La2WO6 (Pmn21): theory against experiment

Volume
- calculated, r²SCAN: 15.09 Å³/atom
- calculated, optB88-vdW: 15.24 Å³/atom
- calculated, PET-OMAD-S (machine-learned potential): 15.33 Å³/atom
- calculated, MACE-MPA-0 (machine-learned potential): 15.47 Å³/atom
- calculated, GGA-PBEsol: 14.78 Å³/atom
- calculated, HSE: 14.99 Å³/atom
- measured: 15.04 Å³/atom (298 K, diffraction)